According to HSE06@PBE, zinc-blende GaP has a theoretical band-gap energy of 2.25 eV. Experiment gives it a band gap of 2.26 eV (300 K). According to PBE, CoNi3Ge2Si2 in Pm (-2.25% biaxial strain in the (001) plane, other dimensions held) has a ⟨d_NN⟩ of 2.285 Å, a d_min(Ge–first shell) of 2.299 Å and a d_max from Ge to its first coordination shell of 2.648 Å. According to rev-vdW-DF2, Ge2SSe in P21/m (+4.5% shear strain between [100] and [010]) has a hole eff. mass (directional harmonic avg.) of 0.493 mₑ, a strain energy of 5.980 meV per atom and a stress in shear of 1.919 GPa. According to PBEsol, YScN2 in P4/mmm has a bulk modulus K of 186 GPa. According to HSE06@PBE, SnSi7C8 in Pm has a theoretical direct band gap of 2.567 eV. At the r2SCAN level, Ti2ZrPb3O9 in Pmm2 ((100) in-plane biaxial strain of +1%) (remark: doubtful) shows a hole eff. mass (directional harmonic avg.) of 0.559 mₑ. According to HSE06, Cs2S3 in Cmc21 ((010) in-plane biaxial strain of -1%) has a theoretical band-gap energy of 2.42 eV. At the PBE level, PtRbCsCl6 in F-43m (pressurized to 2 GPa) shows an electron effective mass m* of 0.72 mₑ. According to r2SCAN, rutile-type CoF2 has a volume of 11.5 Å3/atom. Experimentally, it has a volume of 11.68 Å³/atom (diffraction). According to GFN1-xTB (tight binding), InB4As5 in R3m has a density of states within about 0.2 eV of the Fermi energy of 0.207 states/eV per atom. At the MACE-MPA-0 (machine-learned potential) level, double perovskite MoZnBa2O6 shows a min. optical phonon freq. at Γ (imag. as negative) of 94.71 cm-1. According to optB88-vdW, Hf4ZrN5 in I4/m has a formation enthalpy of -2.15 eV per atom. At the PBEsol level, a 2D sheet of VScTe10 (+1.6% in-plane biaxial strain) (remark: doubtful) shows a work function Φ of 4.89 eV. At the r2SCAN level, ZrTiSi2 in Pmn21 shows a lattice parameter a of 3.715 Å, a unit-cell edge length b of 6.755 Å, a c-axis length of 5.172 Å, a theoretical density of 4.996 g/cm^3, a ⟨d_NN⟩ of 2.534 Å and a d_min(Ti–first shell) of 2.582 Å. At the SevenNet-0 (machine-learned potential) level, Hf3ZrSe8 in Pmm2 (remark: without LO-TO splitting) shows a top zone-centre optical mode of 190 cm-1. According to LDA, La2AlInGeSi in Imm2 has a density of states within about 0.2 eV of the Fermi energy of 0.239 states/eV per atom.